C5H16CdCl2O9P2 (P-1): calculated and measured properties

### Volume
| source | value | notes |
|---|---|---|
| r2SCAN+rVV10 | 10.2 Å³/atom | calculated |
| measured | 10.71 Å³/atom | 150 K, diffraction |